| formula | space group | method | volume [Å³ per atom] | measured |
|---|---|---|---|---|
| Cr₁₀SrO₁₅ | Cmce | r²SCAN+U | 10.5 | volume 10.18 Å³/atom (diffraction) |